First-principles data

Hf2VC3 (I4/mmm), (001) surface, 13.3 Å film / HSE06 hybrid DFT / computed E_gap 0.0 eV
(100)-oriented Cd₃SnSe₄ surface (#121), slab thickness = 6.2 Å / HSE06 hybrid DFT / computed E_gap 1.7 eV
HfSnS3Se (Imm2), (110) surface, 5.2 Å film / r²SCAN+SOC / computed E_gap 1.4 eV
Sn₅S₆Se₄ (#12), 2D sheet, layer count 1 / r²SCAN+D3(BJ) / computed E_gap 1.3 eV [measured: bulk SnS1.2Se0.8 (alloy, P-3m1): optical gap = 1.71 eV (300 K, piezoreflectance)]